DFT results

GGA-PBEsol gives BePb4S5 in Immm, #71 a density of states N(E) averaged over approximately EF ± 0.2 eV of 0.078 states/eV per atom.

vdW-DF3-opt2 predicts that CsRbH2Br4 in I422 has an isotropic shear modulus μ (Hill approximation) of 5.35 GPa, a Hill-averaged Young's modulus of 14.13 GPa, an elastic constant C11 of 21.75 GPa, an elastic constant C12 of 13.03 GPa and an elastic constant C13 of 9.26 GPa.

PBE0 gives At2KNaSe6 in R3, #146 a calculated VBM–CBM gap of 2.62 eV.

GGA-PBEsol predicts that Zr3RhAl3Ge2 in P-62m has a density of states N(E) averaged over approximately EF ± 0.2 eV of 0.711 states/eV per atom, an isotropic shear modulus μ (Hill approximation) of 58.77 GPa, a Hill-averaged Young's modulus of 154.6 GPa, an elastic constant C11 of 189.9 GPa, an elastic constant C12 of 104.4 GPa and an elastic constant C13 of 112.1 GPa.

GGA-PBEsol predicts that Cl6IrLiTl2 in I4/m, #87 has a formation energy from the elements of -0.99 eV per atom.

r²SCAN predicts that CaO3Pb in R-3, #148 (on the lattice of CaSnO3) (remark: without LO-TO splitting) has a highest Γ-point phonon frequency of 620 1/cm.

r²SCAN predicts that GaZr5 in Cmmm, #65 (remark: doubtful: the average over energy may be far from the value at the Fermi level itself, and can even change the other way) has a density of states N(E) averaged over approximately EF ± 0.2 eV of 1.027 states/eV per atom.

r²SCAN gives AlB2GaSb4 in Cm, #8 (remark: without LO-TO splitting) a highest Γ-point phonon frequency of 552 1/cm.

GGA-PBEsol gives F5ScSr in P-1, #2 an incompressibility of 49 GPa.

RPA@r²SCAN gives TiAuIn in F-43m a formation energy from the elements of -0.30 eV per atom.

WC predicts that IrMo3Pt2 in P4/mmm, #123 has a density of states N(E) averaged over approximately EF ± 0.2 eV of 0.813 states/eV per atom.

In the lab, unstrained O3Te (R-3c) shows a band gap of 3.1 eV (reanalysis of a published diffuse reflectance spectrum). RS-DDH gives β-O3Te (+1.5% uniaxial strain along [0001]) a calculated VBM–CBM gap of 3.11 eV.

GGA-PBEsol gives InLa2NSr in P4/mmm, #123 a frequency of the lowest Γ-point optical mode (negative values denote imaginary frequencies) of 36.35 1/cm.

GGA-PBEsol gives CdMg3Se4 in P-43m, #215 a lattice thermal conductivity at room temperature, averaged over x, y and z of 7.166 W/m-K and an average κL at room temperature (isotopically pure) of 7.420 W/m-K.

PET-MAD-S 1.6 (machine-learned potential) predicts that rock-salt GaTe in Fm-3m (+2.25% biaxial strain in the (001) plane) has an E_strained − E_unstrained of 7.588 meV/atom and a direction-averaged in-plane stress σip (positive for tension) of 2.030 GPa.

PET-OMat-S (machine-learned potential) gives B20 GeRu in P2_13, #198 (-2% uniaxial strain along [001]) an E_strained − E_unstrained of 2.353 meV/atom and a tension-positive uniaxial stress of -2.706 GPa.

PET-OMAD-S+D3(BJ) (machine-learned potential) predicts that AuCu3I4 in P-43m, #215 has a volume of 26.8 Å^3/atom.

SOGGA gives MgSe6Zn5 in P3m1, #156 (remark: doubtful: it includes the strain energy of another functional's geometry) a formation energy from the elements of -0.69 eV per atom.

r²SCAN+SOC predicts that TiAu2Ga in P63/mmc (on the lattice of TiPt2Ga) has a density of states N(E) averaged over approximately EF ± 0.2 eV of 0.693 states/eV per atom.

MACE-MPA-0 (machine-learned potential) predicts that L12 TiIr3 in Pm-3m (-2% biaxial strain in the (111) plane) (remark: without LO-TO splitting) has a highest Γ-point phonon frequency of 223 1/cm.

r²SCAN gives Pb5Se3Te2 in Immm, #71 (at 4 GPa) a calculated direct gap Eg,dir of 0.448 eV.

PET-OMAD-S (machine-learned potential) predicts that Ba2S4Si in Ama2, #40 has a formation energy from the elements of -1.62 eV per atom.

r²SCAN+SOC predicts that CsRbS4SrTh in P2/m, #10 (remark: doubtful) has a hole effective mass (harmonic mean over directions) of 0.914 mₑ.

GGA-PBEsol predicts that Ta2VCN2 in Cm (on the lattice of Ta2NbCN2) has a bulk resistivity at room temperature of 38.7 μΩ-cm.

HSE06+D3 gives GeH in R-3m, #166 (remark: doubtful: it relaxed to a cell whose proportions differ from the given one's by over 8%) a calculated VBM–CBM gap of 1.81 eV.

HSE12 predicts that Co3PdRh in Cmmm, #65 (remark: doubtful: the cell isn't fully relaxed) has a density of states N(E) averaged over approximately EF ± 0.4 eV of 0.270 states/eV per atom, a spin polarization near EF of -23.29 % and a largest on-site spin moment of 2.456 Bohr magnetons.

MACE-MPA-0 (machine-learned potential) predicts that cubic perovskite BaO3Si in Pm-3m, #221 has a polycrystalline P-wave velocity of 7.101 km/s, an aggregate shear-wave velocity VS of 4.021 km/s and a Debye temperature from elastic constants of 592.2 K.

mBEEF predicts that Al2AsIn2P3 in P-4m2, #115 (-1.5% uniaxial strain along [110]) has a calculated direct gap Eg,dir of 1.631 eV.

r²SCAN+D3(BJ)-ATM+SOC gives AuCuLa2 in Pm, #6 a calculated VBM–CBM gap of 0.00 eV.

DD-r²SCANH predicts that Al2BGaP4 in Amm2, #38 has a calculated VBM–CBM gap of 1.77 eV.

GGA-PBEsol gives B3V in R-3m, #166 an incompressibility of 248 GPa.

r²SCAN gives N2SeTh2 in P-3m1, #164 (+1% uniaxial strain along [1-100]) a frequency of the lowest Γ-point optical mode (negative values denote imaginary frequencies) of 96.99 1/cm, an orientationally averaged electronic relative permittivity εr,∞ of 7.374 and a n∞ (orientational average) of 2.715.